Calculated properties

NiFeGa2S5 [R3m]
functional: r2SCAN+rVV10
site magnetic moment (max.): 3.29 Bohr magnetons
net magnetization: 0.00 T
energy of the lowest non-ferromagnetic order relative to the ferromagnetic state: -165.6 meV per magnetic atom

Hf6Ir7Al16 [Fm-3m]
functional: DFT (r2SCAN)
formation energy: -0.9 eV/atom

PtAgPb [Cmcm]
functional: DFT (r2SCAN)
volume: 20 Å3/atom

Co2HfSi [Fm-3m]
functional: DFT (r2SCAN)
magnetization M: 0.5 Bohr magnetons per atom

TiCrP [P-62m]
functional: DFT (r2SCAN)
elastic shear modulus: 132.9 GPa
elastic modulus (E): 329 GPa

ZnReN2 [P6_3/mmc]
functional: DFT (r2SCAN)
magnetization M: 0.0 Bohr magnetons per atom

Ta3MoB4 [Pmm2]
functional: DFT (r2SCAN)
mass density: 12.88 g/cm^3
decomposition energy (negative if stable): 2 meV atom⁻¹
cohesive energy: 7.58 eV/atom
electronic DOS g(EF): 0.32 per eV per atom

RbKAgF6 [Cm]
functional: DFT (r2SCAN)
volume: 16 Å3/atom

Tl7Fe2F11 [Pm]
functional: DFT (PBEsol)
formation energy: -1.7 eV/atom

Ca2(OH)4·3H2O [C2]
functional: r2SCAN+D3
formation energy: -1.6 eV/atom

Ag2PbO2 [C2/c]
functional: DFT (r2SCAN)
mass density: 8.55 g/cm^3
decomposition energy (negative if stable): -11 meV atom⁻¹
cohesive energy: 3.48 eV/atom

LiSi2BN4 [Pc]
functional: DFT (PBE)
magnetization M: 0.0 Bohr magnetons per atom

YBi2O4Cl [P4/mmm]
functional: DFT (PBE)
mass density: 7.30 g/cm^3
decomposition energy (negative if stable): -60 meV atom⁻¹
cohesive energy: 4.93 eV/atom

antifluorite Rb2Se [Fm-3m]
functional: DFT (r2SCAN)
mass density: 3.18 g/cm^3
decomposition energy (negative if stable): -180 meV atom⁻¹
cohesive energy: 2.60 eV/atom
experimental value: density = 3.22 g/cm³ (cubic, 298 K), cohesive energy = 2.78 eV per atom (heats of formation)

Sm2Rh2In [P4/mbm]
functional: DFT (r2SCAN)
formation energy: -0.8 eV/atom

Ba2SrNb2O8 [R-3m]
functional: DFT (r2SCAN)
formation energy: -3.1 eV/atom

AgHgSCl [Pmma]
functional: r2SCAN+rVV10
volume: 25 Å3/atom

YAgO2 [P6_3/mmc]
functional: DFT (r2SCAN)
decomposition energy (negative if stable): -7 meV atom⁻¹

NaEu2ReH6 [Fm-3m]
functional: DFT (r2SCAN)
mass density: 7.38 g/cm^3
decomposition energy (negative if stable): 36 meV atom⁻¹
cohesive energy: 3.17 eV/atom

Sc3TcC4 [Immm]
functional: DFT (r2SCAN)
volume: 12 Å3/atom

Li2MnSe2 [Ibam]
functional: r2SCAN+rVV10
site magnetic moment (max.): 4.03 Bohr magnetons
net magnetization: 0.00 T
energy of the lowest non-ferromagnetic order relative to the ferromagnetic state: -239 meV per magnetic atom

CuFeCl4 [P-42c]
functional: DFT (PBE)
mass density: 2.66 g/cm^3
decomposition energy (negative if stable): -94 meV atom⁻¹
cohesive energy: 3.12 eV/atom

Ba2NCl [R-3m]
functional: r2SCAN+rVV10
volume: 27 Å3/atom

Be2SbO2 [P2_1/c]
functional: r2SCAN+rVV10
volume: 15 Å3/atom

Rb2PtN2 [Immm]
functional: r2SCAN+rVV10
magnetization M: 0.0 Bohr magnetons per atom

KCaBiI6 [R3]
functional: vdW-DF-cx
formation energy: -1.1 eV/atom

2H-NbS2 [P63/mmc]
functional: r2SCAN+rVV10
mass density: 4.45 g/cm^3
decomposition energy (negative if stable): -12 meV atom⁻¹
experimental value: density = 4.41 g/cm³ (hexagonal)

LiRuO3 [R32], transition: Néel
functional: PBE linear response, mean field
Néel temperature in the mean-field approximation (linear response): 785 K

TlSO2Br [Pmmn]
functional: r2SCAN+rVV10
mass density: 5.12 g/cm^3
decomposition energy (negative if stable): 50 meV atom⁻¹
cohesive energy: 3.54 eV/atom

Lu3InC [Pm-3m]
functional: DFT (r2SCAN)
elastic shear modulus: 81 GPa
elastic modulus (E): 190 GPa

RbBaPS4 [Pnma]
functional: r2SCAN+rVV10
magnetization M: 0.0 Bohr magnetons per atom

PbFCl-type CaHCl [P4/nmm]
functional: hybrid DFT (HSE06)
formation energy: -1.6 eV/atom
experimental value: formation enthalpy = -504.2 kJ/mol, or -1.742 eV per atom (at 298 K)